DFT results

RuNi (No. 166) / DFT-PBE / density of states N(E) averaged over approximately E_F ± 0.2 eV 1.310 states/eV per atom / mean magnitude of the group velocity on the Fermi surface 3.705 10⁵ m/s / direction-averaged Drude plasma frequency 7.546 eV / unscreened plasma energy in the basal plane 7.892 eV / bare c-axis plasma frequency ω_p,c 6.802 eV / ρ_0λ averaged over transport directions 4.617 10⁻¹⁶ Ω m²
Li3In2 (R-3m), +3% shear strain between [1-100] and [0001] / DFT-PBE / density of states N(E) averaged over approximately E_F ± 0.2 eV 0.217 states/eV per atom / E(ε) − E(0) 1.009 meV per atom / shear stress 0.597 GPa / direction-averaged Drude plasma frequency 5.380 eV / ρ_0λ averaged over transport directions 16.98 10⁻¹⁶ Ω m²
Mo2ZrHfN4 (No. 123) / DFT (LDA) / density of states N(E) averaged over approximately E_F ± 0.2 eV 0.637 states/eV per atom
Ta2NbC3 (No. 164), fixed HfTa2C3 cell / DFT-PBE / density of states N(E) averaged over approximately E_F ± 0.2 eV 0.332 states/eV per atom
TaZr2C2N (No. 164) / DFT (LDA) / density of states N(E) averaged over approximately E_F ± 0.2 eV 0.277 states/eV per atom
TaW2C3 (No. 187) / DFT-PBEsol / density of states N(E) averaged over approximately E_F ± 0.2 eV 0.349 states/eV per atom / G_Hill 237.7 GPa / polycrystalline Young's modulus (Hill) 587.7 GPa / elastic stiffness coefficient c11 646.0 GPa / elastic stiffness coefficient c12 237.9 GPa / elastic stiffness coefficient c13 171.0 GPa
cubic Sn3Y / DFT-PBE (remark: doubtful) / density of states N(E) averaged over approximately E_F ± 0.2 eV 0.507 states/eV per atom
Sr3Al2Si2 (Immm), on the lattice of Ba3Al2Si2 / DFT-r2SCAN / density of states N(E) averaged over approximately E_F ± 0.2 eV 0.264 states/eV per atom
hcp Zr / DFT-PBE / density of states N(E) averaged over approximately E_F ± 0.2 eV 1.015 states/eV per atom / mean magnitude of the group velocity on the Fermi surface 3.315 10⁵ m/s / G_Hill 33.82 GPa / polycrystalline Young's modulus (Hill) 90.63 GPa / elastic stiffness coefficient c11 142.7 GPa / elastic stiffness coefficient c12 67.63 GPa; vs lab value: shear modulus = 36 GPa (polycrystal, 298 K, arc-melted sponge Zr, dynamic), Young's modulus = 98 GPa (hcp), C11 = 143.4 GPa (hcp, single crystal, 298 K), C12 = 74 GPa (single crystal)
C54 TiSi2 (Fddd) / DFT (LDA) / density of states N(E) averaged over approximately E_F ± 0.2 eV 0.364 states/eV per atom
ordered Ta0.4Nb0.6 (No. 166), fixed Ta2Mo3 cell / LDA (VWN) / density of states N(E) averaged over approximately E_F ± 0.2 eV 1.206 states/eV per atom
Al (No. 141) / PW91 / density of states N(E) averaged over approximately E_F ± 0.2 eV 0.502 states/eV per atom / mean magnitude of the group velocity on the Fermi surface 13.60 10⁵ m/s / direction-averaged Drude plasma frequency 12.32 eV / unscreened plasma energy in the basal plane 11.91 eV / bare c-axis plasma frequency ω_p,c 13.12 eV / ρ_0λ averaged over transport directions 4.846 10⁻¹⁶ Ω m²; vs lab value: Al (Fm-3m): plasma energy = 14.9 eV, plasma energy = 14.76 eV (Drude fit to measurements, epsilon infinity taken as 1), plasma energy = 12.5 eV (Drude fit to optical data), product of resistivity and mean free path = 7.6 10⁻¹⁶ Ω m² (single crystal, by Fuchs' model, residual resistivity against thickness)
AuLuGe (No. 186), (0001) biaxial strain, ε = +1.5% / DFT-PBE (remark: doubtful) / density of states N(E) averaged over approximately E_F ± 0.2 eV 0.144 states/eV per atom
TiAl3-type Ga3Nb, (001) biaxial strain, ε = +0.75% / DFT-PBE / density of states N(E) averaged over approximately E_F ± 0.2 eV 0.167 states/eV per atom / mean magnitude of the group velocity on the Fermi surface 3.306 10⁵ m/s / E(ε) − E(0) 1.756 meV per atom / average in-plane stress (tensile positive) 2.228 GPa
β1-AlCu3 (No. 225) / LDA (VWN) / density of states N(E) averaged over approximately E_F ± 0.2 eV 0.268 states/eV per atom / mean magnitude of the group velocity on the Fermi surface 11.77 10⁵ m/s
TiNbN (P3m1) / RPBE / density of states N(E) averaged over approximately E_F ± 0.2 eV 0.308 states/eV per atom / mean magnitude of the group velocity on the Fermi surface 2.910 10⁵ m/s
WRu2Ta3 (No. 123) / AM05 / density of states N(E) averaged over approximately E_F ± 0.2 eV 0.649 states/eV per atom
NbHfN2 (No. 187) / revPBE / density of states N(E) averaged over approximately E_F ± 0.2 eV 0.354 states/eV per atom / mean magnitude of the group velocity on the Fermi surface 4.482 10⁵ m/s
W3Ta (P42/mmc), on the lattice of W3Mo / DFT-PBE / density of states N(E) averaged over approximately E_F ± 0.2 eV 0.625 states/eV per atom
SrAl4 (I4/mmm) / DFT-PBE (remark: doubtful) / density of states N(E) averaged over approximately E_F ± 0.2 eV 0.239 states/eV per atom
Ta2HfC3 (No. 164) / DFT-PBE / density of states N(E) averaged over approximately E_F ± 0.2 eV 0.265 states/eV per atom
B2 HfRu (Pm-3m) / DFT-PBEsol / density of states N(E) averaged over approximately E_F ± 0.2 eV 0.229 states/eV per atom / mean magnitude of the group velocity on the Fermi surface 7.250 10⁵ m/s / G_Hill 104.6 GPa / polycrystalline Young's modulus (Hill) 269.9 GPa / elastic stiffness coefficient c11 399.7 GPa / elastic stiffness coefficient c12 120.6 GPa
WAlC2 (No. 187) / DFT-r2SCAN / density of states N(E) averaged over approximately E_F ± 0.2 eV 0.226 states/eV per atom / mean magnitude of the group velocity on the Fermi surface 8.270 10⁵ m/s
AlMoTaTi (No. 99) / DFT-r2SCAN / density of states N(E) averaged over approximately E_F ± 0.2 eV 0.482 states/eV per atom / G_Hill 80.04 GPa / polycrystalline Young's modulus (Hill) 207.2 GPa / elastic stiffness coefficient c11 276.9 GPa / elastic stiffness coefficient c12 125.7 GPa / elastic stiffness coefficient c13 116.7 GPa
fluorite-type Ga2Pt / DFT-PBE / density of states N(E) averaged over approximately E_F ± 0.2 eV 0.377 states/eV per atom / mean magnitude of the group velocity on the Fermi surface 10.64 10⁵ m/s
AlCuPt (No. 156) / DFT-PBE / density of states N(E) averaged over approximately E_F ± 0.2 eV 0.446 states/eV per atom / mean magnitude of the group velocity on the Fermi surface 6.961 10⁵ m/s
L12 In3Y, at 6 GPa / PW91 / density of states N(E) averaged over approximately E_F ± 0.2 eV 0.439 states/eV per atom
NbTaMo2 (Cmmm) / DFT-PBEsol / density of states N(E) averaged over approximately E_F ± 0.2 eV 0.644 states/eV per atom / G_Hill 80.79 GPa / polycrystalline Young's modulus (Hill) 217.6 GPa / direction-averaged Drude plasma frequency 7.727 eV / ρ_0λ averaged over transport directions 6.928 10⁻¹⁶ Ω m² / ν_H 0.347
hexagonal ReB2, uniaxially strained by -0.5% along [0001] / WC / density of states N(E) averaged over approximately E_F ± 0.2 eV 0.207 states/eV per atom
fluorite-type NbH2, uniaxially strained by +1.2% along [001] / DFT-PBEsol / density of states N(E) averaged over approximately E_F ± 0.2 eV 0.324 states/eV per atom / mean magnitude of the group velocity on the Fermi surface 5.514 10⁵ m/s / direction-averaged Drude plasma frequency 6.012 eV / unscreened plasma energy in the basal plane 5.923 eV / bare c-axis plasma frequency ω_p,c 6.185 eV / ρ_0λ averaged over transport directions 8.100 10⁻¹⁶ Ω m²
Cu2AlTi (No. 99), fixed TiCoCu2 cell / DFT (LDA) / density of states N(E) averaged over approximately E_F ± 0.2 eV 0.525 states/eV per atom / mean magnitude of the group velocity on the Fermi surface 3.654 10⁵ m/s
Ti2Ga (P63/mmc), -4.5% biaxial strain in the (0001) plane / vdW-DF-C09 / density of states N(E) averaged over approximately E_F ± 0.2 eV 0.930 states/eV per atom / E(ε) − E(0) 64.62 meV per atom / average in-plane stress (tensile positive) -16.62 GPa